How well do first-principles methods describe Ni(N2H5)2(SO4)2 (P-1)?

Volume: calculated: r²SCAN+U+rVV10 8.28 Å³/atom; r²SCAN+rVV10 8.26 Å³/atom | lab: 8.51 Å³/atom (293 K, diffraction)